## TaVNb2O10 (space group No. 8), external pressure of 2.5 GPa
vdW-DF-cx results
remark: doubtful: the cells may differ in a second way, such as a distortion that only some of them made, so their differences needn't come from the stated change
hole mass (harmonic mean over directions): 2.294 m_e

## TiSiC2 (space group No. 156), +3% (0001) biaxial strain
PBE results
hole mass (harmonic mean over directions): 5.122 m_e

## TiSi7C8 (space group No. 156), -1.5% (0001) biaxial strain
LDA results
hole mass (harmonic mean over directions): 0.852 m_e
energy relative to the unstrained cell: 8.905 meV/atom
mean in-plane stress, positive in tension: -9.039 GPa

## InGaZnO4 (space group R3m)
PBE results
hole mass (harmonic mean over directions): 1.011 m_e

## InHF2 (space group P4/mmm), -2.4% biaxial strain in the (001) plane
PBEsol+D3(BJ) results
hole mass (harmonic mean over directions): 0.548 m_e
energy relative to the unstrained cell: 17.35 meV/atom
mean in-plane stress, positive in tension: -7.212 GPa

## sodium hexafluoroantimonate (space group No. 225)
PBE results
remark: doubtful
hole mass (harmonic mean over directions): 5.297 m_e

## Mg2CdCaS4 (space group No. 8)
SCAN results
hole mass (harmonic mean over directions): 1.673 m_e

## rock-salt calcium sulfide (space group No. 225)
r2SCAN results
hole mass (harmonic mean over directions): 0.526 m_e
melting point: 2727 K
experimental value: melting point 2797 K (CRC Handbook value)

## GeSi6C7 (space group No. 160), +1% [11-20] uniaxial strain
GFN1-xTB (tight binding) results
hole mass (harmonic mean over directions): 0.924 m_e

## NaLaHf2O6 (space group No. 38), external pressure of 6 GPa
PBEsol results
hole mass (harmonic mean over directions): 1.374 m_e

## RbSO2F (space group P21/m), +2% biaxial strain in the (001) plane
PBEsol results
remark: doubtful
hole mass (harmonic mean over directions): 4.445 m_e

## ZrSn3O8 (space group P2)
PBE results
remark: doubtful
hole mass (harmonic mean over directions): 3.071 m_e

## ordered Hf0.5Ti0.5O2 (space group No. 119), sheared by +2.25% between the [110] and [001] axes
PBE results
remark: doubtful
hole mass (harmonic mean over directions): 2.574 m_e

## ordered Mg0.25Zn0.75O (space group No. 25), +1.6% axial strain along [100] at fixed cross-section
PBE results
remark: doubtful
hole mass (harmonic mean over directions): 0.614 m_e

## RbKCa2F6 (space group No. 225)
r2SCAN+D4 results
remark: doubtful
hole mass (harmonic mean over directions): 3.694 m_e

## ordered AlSb0.25As0.75 (space group No. 215), +3% axial strain along [001] at fixed cross-section
PBE results
hole mass (harmonic mean over directions): 0.171 m_e
energy relative to the unstrained cell: 6.589 meV/atom
uniaxial stress, positive in tension: 2.809 GPa

## CaZn2S2Se (space group Imm2)
PBEsol results
remark: doubtful
hole mass (harmonic mean over directions): 0.773 m_e

## PbGaAlTe4 (space group No. 23)
LDA results
remark: doubtful
hole mass (harmonic mean over directions): 0.433 m_e

## Ce2HfO6 (space group No. 164)
PBEsol results
remark: doubtful
hole mass (harmonic mean over directions): 1.849 m_e

## GaAlO3 (space group Pmn21), +1% biaxial strain in the (001) plane, other dimensions held
PBEsol results
remark: doubtful
hole mass (harmonic mean over directions): 2.519 m_e

## zirconium silicate (space group No. 26)
r2SCAN results
remark: doubtful
hole mass (harmonic mean over directions): 3.202 m_e

## HfSi7C8 (space group No. 156)
PBE results
remark: doubtful
hole mass (harmonic mean over directions): 0.847 m_e

## Sr2OCl2 (space group No. 65), external pressure of 6 GPa
revPBE results
remark: doubtful
hole mass (harmonic mean over directions): 1.957 m_e

## Ba2ScTaO6 (space group P4/mmm)
r2SCAN results
remark: doubtful
hole mass (harmonic mean over directions): 1.658 m_e